Q: What does r2SCAN+rVV10 give for Bi2Cd (I4/mmm) (on the lattice of Bi2Pd)?
A: The wavenumber of the lowest-lying optical phonon at the Brillouin zone centre (negative if imaginary) is 29.81 cm⁻¹.

Q: What does DFT-PBEsol give for cubic CdTe (-3% biaxial strain parallel to (001), zero out-of-plane strain)?
A: The wavenumber of the lowest-lying optical phonon at the Brillouin zone centre (negative if imaginary) is 156.8 cm⁻¹.

Task: estimate the PET-MAD-S 1.6 (machine-learned potential) result for trigonal Ga₅N₆Y (P3m1, no. 156).
Answer: wavenumber of the lowest-lying optical phonon at the Brillouin zone centre (negative if imaginary) 26.81 cm⁻¹

Task: estimate the DFT-PBEsol result for cubic FNZr (F4̄3m, no. 216) (uniaxial strain ε = -1% along [001]).
Answer: wavenumber of the lowest-lying optical phonon at the Brillouin zone centre (negative if imaginary) 263.7 cm⁻¹ and average ε∞ 6.826

Q: What does vdW-DF2 give for BiGaO3 (P63/mmc)?
A: The wavenumber of the lowest-lying optical phonon at the Brillouin zone centre (negative if imaginary) is 50.94 cm⁻¹.

Task: estimate the DFT-PBE result for zuktamrurite (FeP₂) (+4.5% (001) biaxial strain).
Answer: wavenumber of the lowest-lying optical phonon at the Brillouin zone centre (negative if imaginary) 194.9 cm⁻¹

Q: What does DFT-PBEsol give for rhombohedral IPZn₂ (R3m, no. 160) (external pressure of 1 GPa)?
A: The wavenumber of the lowest-lying optical phonon at the Brillouin zone centre (negative if imaginary) is 46.45 cm⁻¹.

Q: What does PET-OMAD-S+D3(BJ) (machine-learned potential) give for Sc3AlN4 (P4/mmm) (+1.2% uniaxial strain along [110])?
A: The wavenumber of the lowest-lying optical phonon at the Brillouin zone centre (negative if imaginary) is 77.46 cm⁻¹.

Task: estimate the MACE-MPA-0 (machine-learned potential) result for orthorhombic GaIn₃S₄ (Cmmm, no. 65) (at the lattice parameters of In₃GaSe₄).
Answer: wavenumber of the lowest-lying optical phonon at the Brillouin zone centre (negative if imaginary) -121.0 cm⁻¹

Q: What does revPBE give for trigonal GeN₂Zn (P3m1, no. 156)?
A: The wavenumber of the lowest-lying optical phonon at the Brillouin zone centre (negative if imaginary) is 115.6 cm⁻¹.

Task: estimate the DFT-PBEsol result for trigonal CdHgTe₂ (P3m1, no. 156) (+1.5% biaxial strain parallel to (0001), zero out-of-plane strain).
Answer: wavenumber of the lowest-lying optical phonon at the Brillouin zone centre (negative if imaginary) 22.54 cm⁻¹

Task: estimate the PET-OMat-S (machine-learned potential) result for SrAg2BiP (I4mm).
Answer: wavenumber of the lowest-lying optical phonon at the Brillouin zone centre (negative if imaginary) 59.05 cm⁻¹

Task: estimate the DFT-PBE result for CdHgSTe (P3m1).
Answer: wavenumber of the lowest-lying optical phonon at the Brillouin zone centre (negative if imaginary) 21.20 cm⁻¹

Q: What does MACE-MPA-0 (machine-learned potential) give for rhombohedral AgLi₇O₄ (R3̄m, no. 166)?
A: The wavenumber of the lowest-lying optical phonon at the Brillouin zone centre (negative if imaginary) is -89.77 cm⁻¹.

Q: What does PET-OMat-S (machine-learned potential) give for hexagonal AsAuSr (P6₃/mmc, no. 194) (+3% biaxial strain parallel to (101̄0), zero out-of-plane strain)?
A: The wavenumber of the lowest-lying optical phonon at the Brillouin zone centre (negative if imaginary) is 39.95 cm⁻¹.

Q: What does DFT (LDA) give for trigonal Mo₂SSe₂Te (P3m1, no. 156)?
A: The wavenumber of the lowest-lying optical phonon at the Brillouin zone centre (negative if imaginary) is 28.38 cm⁻¹.

Task: estimate the SevenNet-l3i5 (machine-learned potential) result for rhombohedral Al₂GaLuO₆ (R3, no. 146).
Answer: wavenumber of the lowest-lying optical phonon at the Brillouin zone centre (negative if imaginary) 143.8 cm⁻¹

Q: What does DFT-PBE give for TeO2 (P43212) (-0.8% biaxial strain in the (001) plane)?
A: The wavenumber of the lowest-lying optical phonon at the Brillouin zone centre (negative if imaginary) is 56.84 cm⁻¹, the average ε∞ is 5.650, the long-wavelength refractive index n∞ averaged over polarisation directions is 2.377 and the birefringence n∥ − n⊥ relative to the optic axis is 0.159.
Experiment gives unstrained TeO2 (P41212) a refractive index of 2.27 (at 633 nm). Experiment gives unstrained TeO2 (alpha, tetragonal paratellurite, P41212) an electronic permittivity of 5.38 (single crystal, along c, 300 K, FT-IR reflectance). Experiment gives unstrained TeO2 (paratellurite, P41212) a size of the birefringence of 0.16 (single crystal, at 589 nm).

Q: What does DFT (r2SCAN) give for trigonal CV₂ (P3̄m1, no. 164) (+1.5% (0001) biaxial strain)?
A: The wavenumber of the lowest-lying optical phonon at the Brillouin zone centre (negative if imaginary) is 208.2 cm⁻¹.

Q: What does PBE+D3(BJ) give for CuPt-ordered InGaP2 (R3m)?
A: The wavenumber of the lowest-lying optical phonon at the Brillouin zone centre (negative if imaginary) is 61.18 cm⁻¹.

Task: estimate the DFT-PBEsol result for rhombohedral InO₃Sc (R3m, no. 160).
Answer: wavenumber of the lowest-lying optical phonon at the Brillouin zone centre (negative if imaginary) 108.9 cm⁻¹, average ε∞ 4.705, long-wavelength refractive index n∞ averaged over polarisation directions 2.169 and birefringence n∥ − n⊥ relative to the optic axis -0.039

Task: estimate the SevenNet-l3i5 (machine-learned potential) result for trigonal CGeTa₂ (P3m1, no. 156).
Answer: wavenumber of the lowest-lying optical phonon at the Brillouin zone centre (negative if imaginary) 20.19 cm⁻¹

Q: What does CHGNet 0.3.0 (machine-learned potential) give for rhombohedral O₄TaTi (R3̄m, no. 166)?
A: The wavenumber of the lowest-lying optical phonon at the Brillouin zone centre (negative if imaginary) is 67.02 cm⁻¹.

Task: estimate the DFT-PBE result for cubic Mg₂O₄Si (Fd3̄m, no. 227) (under +3.6% shear between [001] and [110]).
Answer: wavenumber of the lowest-lying optical phonon at the Brillouin zone centre (negative if imaginary) 189.1 cm⁻¹

Q: What does PBE+D3(BJ) give for orthorhombic S₂Si (+0.8% (001) biaxial strain)?
A: The wavenumber of the lowest-lying optical phonon at the Brillouin zone centre (negative if imaginary) is 79.11 cm⁻¹, the average ε∞ is 4.191 and the long-wavelength refractive index n∞ averaged over polarisation directions is 2.047.

Task: estimate the PET-OMat-S (machine-learned potential) result for orthorhombic Al₃As₂P (Imm2, no. 44).
Answer: wavenumber of the lowest-lying optical phonon at the Brillouin zone centre (negative if imaginary) 94.08 cm⁻¹

Task: estimate the MACE-MPA-0 (machine-learned potential) result for a 2D form of GeSSe (both in-plane lattice constants changed by +1%).
Answer: wavenumber of the lowest-lying optical phonon at the Brillouin zone centre (negative if imaginary) 120.2 cm⁻¹

Q: What does DFT-PBEsol give for tetragonal Br₅LiNa₄ (I4/mmm, no. 139)?
A: The wavenumber of the lowest-lying optical phonon at the Brillouin zone centre (negative if imaginary) is 31.46 cm⁻¹.

Q: What does DFT-PBE give for trigonal AlBN₂ (P3m1, no. 156) (uniaxial strain ε = +2.4% along [0001])?
A: The wavenumber of the lowest-lying optical phonon at the Brillouin zone centre (negative if imaginary) is 305.2 cm⁻¹.

Task: estimate the vdW-DF-C09 result for cubic AsCa₃Sb (Pm3̄m, no. 221).
Answer: wavenumber of the lowest-lying optical phonon at the Brillouin zone centre (negative if imaginary) -52.49 cm⁻¹

Q: What does MACE-MPA-0 (machine-learned potential) give for orthorhombic BiCl₂CuS (Cmcm, no. 63) (under uniaxial strain of -3% in the [010] direction, other dimensions fixed)?
A: The wavenumber of the lowest-lying optical phonon at the Brillouin zone centre (negative if imaginary) is -38.59 cm⁻¹.

Task: estimate the DFT-PBE result for γ-AlTi (P4/mmm, no. 123) (uniaxial strain ε = +1% along [100]).
Answer: wavenumber of the lowest-lying optical phonon at the Brillouin zone centre (negative if imaginary) 262.0 cm⁻¹